Simulation summary

LDA run on tetragonal As3 In4 P1 (No. 121) finished: formation energy from the elements = -0.22 eV atom⁻¹
WC run on cubic Li1 Mg1 Pt1 Sn1 (No. 216) finished: volume = 16.6 Å^3/atom [lab value: volume = 16.36 Å³/atom (diffraction)]
PBEsol run on orthorhombic N4 Nb1 Ta2 Zr1 (No. 65), at a pressure of 4.5 GPa finished: electronic density of states near the Fermi level (within about 0.2 eV) = 0.379 states/eV per atom
LDA run on monoclinic Cd1 Hg1 O7 V2 (No. 5) finished: theoretical smallest valence-to-conduction band gap at the same k-point = 2.290 eV
PET-OMat-S+D3(BJ) (machine-learned potential) run on monoclinic Al1 Ga5 Sb6 (No. 8), sheared by +3.6% between the [010] and [100] axes finished: E(ε) − E(0) = 2.767 meV atom⁻¹, σ_shear = 0.844 GPa
PBE run on AlB2-type TaB2 (P6/mmm) finished: volume = 9.1 Å^3/atom [lab value: volume = 8.93 Å³/atom (diffraction)]
PW91 run on monoclinic Al2 Ga1 N4 Sc1 (No. 6), sheared by +1.8% between the [001] and [010] axes finished: electron band mass = 0.31 m0
PBE+D3 run on hexagonal Ba3 N1 (No. 193) finished: volume = 44.8 Å^3/atom
MACE-MPA-0 (machine-learned potential) run on orthorhombic Hf2 K1 La1 O6 (No. 38) finished: volume = 14.1 Å^3/atom
rev-vdW-DF2 run on Mg4GeSiO8 (P3m1), -1.6% uniaxial strain along [0001] finished: electron band mass = 0.41 m0
LAK run on trigonal In1 N2 Sc1 (No. 156) (remark: doubtful) finished: mh* (harmonic average over directions) = 1.323 m0
GW (G0W0@PBE) run on MgZnO2 (P3m1), at 10 GPa finished: theoretical smallest valence-to-conduction band gap at the same k-point = 3.684 eV [lab value: MgZnO2 (alloy, P63mc): band gap = 4.5 eV (film)]
PBEsol run on rhombohedral Co2 Fe1 (No. 160), biaxially strained by +1.5% in the (101̄0) plane (remark: doubtful) finished: spin polarization ratio near the Fermi energy = -38.24 %, E(ε) − E(0) = 5.212 meV atom⁻¹
LDA run on Zn4Ta2O9 (P-3c1), +3% biaxial strain in the (10-10) plane (remark: doubtful: the result may have an error that comes from the set-up or the analysis) finished: mean NN distance = 1.938 Å
WC run on cubic F6 Fe1 K1 Rb2 (No. 225), using the Rb₂KScF₆ cell parameters finished: theoretical energy band gap = 1.69 eV
revTPSS run on PtAg2H2 (Immm) (remark: doubtful: it includes the strain energy of another functional's geometry) finished: formation energy from the elements = 0.20 eV atom⁻¹
GFN1-xTB (tight binding) run on orthorhombic Ge2 Si3 Sn1 (No. 44) finished: lowest q = 0 optical phonon frequency ν_opt (minus sign if imaginary) = 42.15 cm^-1
PET-OMAD-S (machine-learned potential) run on Cs2PdF6 (Fm-3m), +1% uniaxial strain along [111] finished: E(ε) − E(0) = 0.124 meV atom⁻¹, uniaxial stress (tension positive) = 0.192 GPa
r²SCAN run on NiFe9 (P-6m2) finished: total magnetic moment per atom = 2.51 μB/atom [lab value: Fe0.9Ni0.1 (alloy, Im-3m): saturation moment per atom = 2.26 μB]
PBEsol run on HfZr3O8 (Amm2) (remark: doubtful) finished: mh* (harmonic average over directions) = 1.624 m0
rev-vdW-DF2 run on trigonal Mo2 S7 Se1 W2 (No. 156), at a pressure of 0.5 GPa finished: theoretical smallest valence-to-conduction band gap at the same k-point = 1.183 eV
PBE run on monoclinic Fe1 O6 Sb1 Sc2 (No. 8) finished: maximum site-projected spin moment = 3.913 Bohr magnetons
PET-MAD-S 1.6 (machine-learned potential) run on rhombohedral Pb1 S2 Zn1 (No. 166) finished: VRH shear modulus G = 22.52 GPa, Young's modulus (Voigt–Reuss–Hill average) = 61.40 GPa, elastic tensor component C11 = 101.3 GPa, elastic tensor component C12 = 64.98 GPa, elastic tensor component C13 = 52.38 GPa, elastic tensor component C33 = 132.3 GPa
PBE run on rhombohedral Al1 N2 Sc1 (No. 166), biaxially strained by +2% in the (0001) plane finished: electron band mass = 0.36 m0
PBEsol run on rhombohedral B1 Ga1 P2 (No. 160) finished: mh* (harmonic average over directions) = 0.260 m0
LDA run on MgGeBr6, sheet finished: theoretical energy band gap = 1.56 eV
PBEsol run on tetragonal O6 Pb2 Ti1 Zr1 (No. 107) finished: formation energy from the elements = -2.49 eV atom⁻¹
PBE run on monoclinic Al1 N4 Sc2 Y1 (No. 12) (remark: without LO-TO splitting) finished: maximum zone-center phonon frequency (no LO-TO splitting) = 643 cm^-1
r²SCAN run on TiMoN2 (P3m1) finished: electronic density of states near the Fermi level (within about 0.4 eV) = 0.420 states/eV per atom
PBEsol run on monoclinic Al1 Ga1 N3 Y1 (No. 12) finished: ρ_calc = 5.730 g/cm3, mean NN distance = 2.072 Å, lattice parameter a = 14.48 Å, b-axis lattice constant = 3.110 Å, cell parameter along the c axis = 6.093 Å, β (conventional cell) = 106.0 deg
MACE-MPA-0 (machine-learned potential) run on monoclinic Ge1 N4 Sn2 (No. 11), under uniaxial strain of -1% in the [001] direction finished: E(ε) − E(0) = 0.521 meV atom⁻¹, uniaxial stress (tension positive) = -1.082 GPa
MACE-MPA-0 (machine-learned potential) run on hexagonal C2 Si1 W1 (No. 186) finished: elastic tensor component C44 = 79.89 GPa